At the HSE06 hybrid DFT level, monoclinic Ba$_2$SiTe$_4$ (space group P2$_1$/m, no. 11) shows a calculated direct gap E$_g$^dir of 1.83 eV and a calculated band gap including spin-orbit coupling of 1.60 eV.

At the HSE06 hybrid DFT level, monoclinic BiLi$_3$Br$_6$ (space group C2, no. 5) shows a calculated direct gap E$_g$^dir of 4.18 eV and a calculated band gap including spin-orbit coupling of 3.11 eV.

At the HSE06 hybrid DFT level, YTiO3F (space group C2/m) shows a calculated direct gap E$_g$^dir of 5.34 eV.

At the HSE06 hybrid DFT level, chalcopyrite LiInSe2 (space group I-42d) shows a calculated direct gap E$_g$^dir of 2.61 eV and a calculated band gap including spin-orbit coupling of 2.49 eV. In experiments on LiInSe2 (Pna21), the band gap is 2.8 eV (295 K, optical absorption) and the band gap is 2.86 eV.

At the HSE06 hybrid DFT level, alpha-Zr$_2$O$_9$P$_2$ shows a calculated direct gap E$_g$^dir of 6.23 eV and a calculated band gap including spin-orbit coupling of 6.05 eV.

At the HSE06 hybrid DFT level, rhombohedral TmKO$_2$ (space group R$\bar{3}$m, no. 166) (remark: 4f levels left out) shows a calculated direct gap E$_g$^dir of 5.72 eV and a calculated band gap including spin-orbit coupling of 5.64 eV.

At the HSE06 hybrid DFT level, monoclinic Re$_6$CsSe$_8$I$_3$ (space group P2$_1$/c, no. 14) shows a calculated direct gap E$_g$^dir of 2.00 eV.

According to HSE06 hybrid DFT, monoclinic MoSc$_3$N$_4$ (space group P2/c, no. 13) has a calculated direct gap E$_g$^dir of 1.45 eV, a calculated band gap including spin-orbit coupling of 1.26 eV, a mass per unit volume of 5.49 g/cc and a decomposition energy (negative if stable) of -11 meV per atom.

According to HSE06 hybrid DFT, Li4TiS4 (space group I-42m) has a calculated direct gap E$_g$^dir of 3.94 eV.

According to HSE06 hybrid DFT, triclinic ZnLi$_2$GeTeS$_3$ (space group P1, no. 1) has a calculated direct gap E$_g$^dir of 3.11 eV.

According to HSE06 hybrid DFT, monoclinic ULu$_2$O$_6$ (space group P2/c, no. 13) has a calculated direct gap E$_g$^dir of 2.93 eV.

At the HSE06 hybrid DFT level, tetragonal Hg$_4$MgTe$_5$ (space group I$\bar{4}$m2, no. 119) shows a calculated direct gap E$_g$^dir of 0.43 eV.

At the r2SCAN+rVV10 level, cubic Sn$_2$Ag$_3$Si$_3$P$_6$ (space group I$\bar{4}$3m, no. 217) shows a calculated direct gap E$_g$^dir of 0.35 eV.

According to HSE06 hybrid DFT, baghdadite (ZrCa$_3$Si$_2$O$_9$) has a calculated direct gap E$_g$^dir of 6.46 eV.

At the HSE06 hybrid DFT level, monoclinic CdNa$_2$SiO$_4$ (space group Pc, no. 7) shows a calculated direct gap E$_g$^dir of 4.27 eV.

At the HSE06 hybrid DFT level, tetragonal Ag$_2$KAsO$_4$ (space group I$\bar{4}$2m, no. 121) shows a calculated direct gap E$_g$^dir of 2.76 eV.

According to HSE06 hybrid DFT, BeZnSn2As4 (space group I-42m) has a calculated direct gap E$_g$^dir of 0.94 eV, a calculated band gap including spin-orbit coupling of 0.70 eV, a mass per unit volume of 5.35 g/cc and a decomposition energy (negative if stable) of 4 meV per atom.

According to HSE06 hybrid DFT, tetragonal CsSi$_2$BO$_6$ (space group I4$_1$/acd, no. 142) has a calculated direct gap E$_g$^dir of 7.17 eV and a calculated band gap including spin-orbit coupling of 7.17 eV.

According to HSE06 hybrid DFT, trigonal Ge$_2$Te$_3$ (space group P$\bar{3}$, no. 147) has a calculated direct gap E$_g$^dir of 1.68 eV.

At the r2SCANh level, tetragonal ZrZnAg$_2$Se$_4$ (space group I$\bar{4}$, no. 82) (nonmagnetic calculation) shows a calculated direct gap E$_g$^dir of 2.56 eV and a mass per unit volume of 5.41 g/cc.

At the HSE06 hybrid DFT level, tetragonal SnSrLi$_2$S$_4$ (space group I$\bar{4}$2m, no. 121) shows a calculated direct gap E$_g$^dir of 3.65 eV. Experimentally, SnSrLi2S4 (I-42m) has a band gap of 3.1 eV (powder, optical absorption edge).

At the HSE06+D3 level, HgSnS3 (space group P21/m) shows a calculated direct gap E$_g$^dir of 1.34 eV, a mass per unit volume of 6.07 g/cc and a decomposition energy (negative if stable) of 37 meV per atom.

At the HSE06 hybrid DFT level, KTP-type AgTiO$_5$P shows a calculated direct gap E$_g$^dir of 4.39 eV, a calculated band gap including spin-orbit coupling of 4.25 eV, a mass per unit volume of 4.23 g/cc and a decomposition energy (negative if stable) of 10 meV per atom.

At the r2SCAN+rVV10 level, tetragonal PbCaSe$_2$ (space group P4/mmm, no. 123) shows a calculated direct gap E$_g$^dir of 0.90 eV.